{"formula": "tetragonal CaF2", "sg": "P4/mmm", "measured": "CaF2 (Fm-3m): volume 13.50 Å³/atom (100 K, diffraction)", "xc": "r2SCAN meta-GGA", "volume per atom [Å³/atom]": 14}
{"formula": "monoclinic Al3SnTiZr3", "sg": "Pm", "xc": "r²SCAN+D3(BJ)", "volume per atom [Å³/atom]": 19}
{"formula": "Cs2SeBr6", "sg": "Fm-3m", "xc": "PET-MAD-S 1.6 (machine-learned potential)", "volume per atom [Å³/atom]": 36}
{"formula": "ZrTiSi2", "sg": "Pmmm", "case": "at 3 GPa", "xc": "MACE-MPA-0 (machine-learned potential)", "volume per atom [Å³/atom]": 16}
{"formula": "Ce3Ga", "sg": "Pm-3m", "xc": "DFT-LDA", "volume per atom [Å³/atom]": 22}
{"formula": "BiVS2Se2", "sg": "P3m1", "xc": "PBE+D3(BJ)", "volume per atom [Å³/atom]": 22}
{"formula": "trigonal GaIn2PSb2", "sg": "P3m1", "xc": "PBE+D3(BJ)", "volume per atom [Å³/atom]": 30}
{"formula": "cubic FeHfSe", "sg": "F-43m", "xc": "DFT (PBEsol)", "volume per atom [Å³/atom]": 16}